[DFT (r2SCAN)] monoclinic NiO6Zn5 (C2/m): average volume per atom = 9.6 Å^3/atom
[DFT (r2SCAN)] orthorhombic AuLiS (Cmme): average volume per atom = 19.2 Å^3/atom; vs measured: AuLiS (Fddd): volume = 18.69 Å³/atom (153 K, diffraction)
[Stillinger-Weber (force field)] tetragonal CdTe4Zn3 (P-4m2), (001) in-plane biaxial strain of +1.6%: average volume per atom = 30.1 Å^3/atom
[HISS] rhombohedral Se3Sn4Te (R-3m): average volume per atom = 28.2 Å^3/atom
[DFT (PBEsol)] cubic CoPtSi (F-43m): average volume per atom = 13.5 Å^3/atom
[OFR2] tetragonal Pd3Ru3Si4Ta2 (I4/mmm): average volume per atom = 13.8 Å^3/atom
[DFT (r2SCAN)] monoclinic Cl5FSrZn2 (Cm): average volume per atom = 27.8 Å^3/atom
[DFT (PBEsol)] 4H-SZn (P6_3mc), uniaxial strain ε = -1% along [0001]: average volume per atom = 19.1 Å^3/atom; vs measured: unstrained SZn (4-layer polytype, P63mc): volume = 19.81 Å³/atom (diffraction)
[vdW-DF3-opt1] tetragonal Ga5HfRu (P4/mmm): average volume per atom = 16.6 Å^3/atom
[hybrid DFT (HSE06)] LaNiAs (I41md): average volume per atom = 20.4 Å^3/atom
[hybrid DFT (HSE06)] trigonal BaSn2 (P-3m1): average volume per atom = 35.7 Å^3/atom; vs measured: volume = 34.65 Å³/atom (293 K, diffraction)
[hybrid DFT (HSE06)] tetragonal HgTe (P4_2/mnm), (001) in-plane biaxial strain of +1.5%: average volume per atom = 38.1 Å^3/atom; vs measured: unstrained HgTe (F-43m): volume = 33.85 Å³/atom (diffraction)
[DFT (PBEsol)] NaAgC2 (P-6m2): average volume per atom = 21.8 Å^3/atom
[PET-OMat-S (machine-learned potential)] Ca3Zn (Pm-3m): average volume per atom = 32.6 Å^3/atom
[DFT (r2SCAN)] trigonal C3Si2Ti (P3m1), (10-10) in-plane biaxial strain of +1%: average volume per atom = 11.4 Å^3/atom
[DFT (LDA)] rhombohedral C2HfSi (R3m): average volume per atom = 12.7 Å^3/atom